Computed values

trigonal BiS2Sb [No. 156] was studied in PET-OMat-S+D3(BJ) (machine-learned potential) (remark: without LO-TO splitting), where its ω_max(Γ) equals 263 cm^-1.

Within DFT (PBEsol), InGaPSb [Pmm2] (remark: without LO-TO splitting) is found to have an ω_max(Γ) of 300 cm^-1.

tetragonal ordered InP0.5As0.5 [No. 115] (ε_[001] = +1.5%, uniaxial) was studied in DFT (PBEsol) (remark: without LO-TO splitting), where its ω_max(Γ) equals 292 cm^-1.

Within vdW-DF-C09, trigonal tellurium [No. 152] (at a pressure of 1.5 GPa) (remark: without LO-TO splitting) is found to have an ω_max(Γ) of 125 cm^-1. In experiments on Te (P3221) at ambient pressure, the highest zone-centre phonon is 142 cm⁻¹ (Raman).

cubic ordered Cd0.5Zn0.5In2O4 [No. 216] was studied in SevenNet-0 (machine-learned potential) (remark: without LO-TO splitting), where its ω_max(Γ) equals 587 cm^-1.

Within PBE+D3(BJ), trigonal ordered MoS1.5Se0.5 [No. 156] (ε_[11-20] = +1%, uniaxial) (remark: without LO-TO splitting) is found to have an ω_max(Γ) of 460 cm^-1.

B2 AlNi [No. 221] was studied in AM05 (remark: without LO-TO splitting), where its ω_max(Γ) equals 309 cm^-1.

Sn4Se3S [Pm-3m] was studied in DFT (PBE) (remark: without LO-TO splitting), where its ω_max(Γ) equals 90 cm^-1.

monoclinic ordered Zr0.25Ti0.75O2 [No. 3] (at a pressure of 10 GPa) was studied in rigid-ion Morse (force field) (remark: without LO-TO splitting), where its ω_max(Γ) equals 932 cm^-1.

Within PET-OMat-S (machine-learned potential), In4AuSb5 [R3m] (remark: without LO-TO splitting) is found to have an ω_max(Γ) of 164 cm^-1.

Within PET-OMAD-S (machine-learned potential), tetragonal GaLaN3Sc [No. 107] (remark: without LO-TO splitting) is found to have an ω_max(Γ) of 609 cm^-1.

Within PBE+D3, rhombohedral ordered AlAs0.5P0.5 [No. 160] (remark: without LO-TO splitting) is found to have an ω_max(Γ) of 422 cm^-1.

Within PET-OMAD-S (machine-learned potential), RuPdGe2 [Pmc21] (remark: without LO-TO splitting) is found to have an ω_max(Γ) of 278 cm^-1.

cubic zirconium disulfide [No. 225] was studied in DFT (PBE) (remark: without LO-TO splitting), where its ω_max(Γ) equals 257 cm^-1. In the lab, ZrS2 (P-3m1) shows a highest zone-centre phonon of 335 cm⁻¹ (Raman at room temperature).

trigonal AsCdClHg [No. 156] was studied in MACE-MPA-0 (machine-learned potential) (remark: without LO-TO splitting), where its ω_max(Γ) equals 195 cm^-1.

Within DFT (PBE), HfPb [Pm-3m] (remark: without LO-TO splitting) is found to have an ω_max(Γ) of 111 cm^-1.

Within DFT (PBEsol), cubic CoTi [No. 221] (remark: without LO-TO splitting) is found to have an ω_max(Γ) of 239 cm^-1.

Within GFN1-xTB (tight binding), trigonal ordered Ge0.625Si0.375 [No. 156] (ε_[11-20] = -0.8%, uniaxial) (remark: without LO-TO splitting) is found to have an ω_max(Γ) of 435 cm^-1.

aragonite-type lanthanum borate (at a pressure of 6 GPa) was studied in DFT (PBEsol) (remark: without LO-TO splitting), where its ω_max(Γ) equals 1384 cm^-1.

Within PET-OMat-S (machine-learned potential), hexagonal CuGa6Pt [No. 187] (remark: without LO-TO splitting) is found to have an ω_max(Γ) of 179 cm^-1.

elpasolite CLLC [No. 225] was studied in r2SCAN meta-GGA (remark: without LO-TO splitting), where its ω_max(Γ) equals 275 cm^-1.

Within DFT (PBE), tetragonal Cl6Cs2PbSn [No. 123] (remark: without LO-TO splitting) is found to have an ω_max(Γ) of 226 cm^-1.

cubic aluminum phosphide [No. 216] (keeping the AlAs lattice) was studied in PET-OMat-S (machine-learned potential) (remark: without LO-TO splitting), where its ω_max(Γ) equals 370 cm^-1. As measured, unstrained AlP (F-43m) has a zone-centre TO phonon of 13.2 THz, or 440.3 cm⁻¹.

Within PET-OMAD-S (machine-learned potential), cubic SrTiO3 [Pm-3m] (+2% uniaxial strain along [001], other dimensions held) (remark: without LO-TO splitting) is found to have an ω_max(Γ) of 508 cm^-1. Measurements on unstrained SrTiO3 (cubic perovskite, Pm-3m) find a highest zone-centre phonon of 546.1 cm⁻¹ (single crystal, 300 K, FTIR reflectivity).